{"compound": "Ga1 In1 S1 Se1", "space_group": "No. 156", "system": "neutral indium vacancy (VIn) (next to 1 In and 3 S), 48-atom cell, μ_i = μ_i(pure element)", "method": "r2SCAN+rVV10", "remark": "doubtful: it includes the strain energy of another functional's geometry", "defect formation enthalpy ΔH_f [eV]": 2.94}
{"compound": "tetragonal sodium niobium oxide", "space_group": "No. 127", "lab value": "NaNbO3 (rhombic, Pbcm): formation enthalpy -1325 kJ/mol, or -2.747 eV/atom (298 K)", "method": "DFT (PBE)", "ΔE_f [eV per atom]": -2.51}
{"compound": "K2WCl6", "space_group": "Fm-3m", "method": "r2SCAN meta-GGA", "remark": "doubtful", "D(E) averaged from about 0.4 eV below to about 0.4 eV above E_F [states/eV per atom]": 0.785}
{"compound": "C5 Ti1 W1 Zr3", "space_group": "No. 160", "system": "neutral tungsten antisite on the zirconium site (WZr) (site 2 of 3), cell size N_atoms = 30", "method": "DFT (PBE)", "remark": "doubtful: the cells may differ in a second way, such as a distortion that only some of them made, so their differences needn't come from the stated change", "D(E) averaged from about 0.4 eV below to about 0.4 eV above E_F [states/eV per atom]": 0.260}
{"compound": "KF", "space_group": "Fm-3m", "lab value": "volume 19.11 Å³/atom (diffraction)", "method": "DFT (PBE)", "mean atomic volume [A^3/atom]": 19.8}
{"compound": "CdInAlO4", "space_group": "R3m", "system": "Hg substituting for In, under +1.5% of biaxial strain in the (0001) plane (on the ordered crystal's own axes), 1 in 4", "method": "DFT (PBEsol)", "ΔE_sub [eV]": 4.46}
{"compound": "O4 Sn3 Zn1", "space_group": "No. 107", "system": "sheet, 2 ML", "method": "PBE+D3(BJ)+U", "electron band mass [m₀]": 0.82}
{"compound": "rock-salt lead(II) selenide", "lab value": "band gap 0.28 eV (cubic)", "method": "HSE06 hybrid DFT", "calculated max. energy gap near E_F [eV]": 0.691, "calculated HOMO-LUMO energy gap ΔE_HL [eV]": 0.691}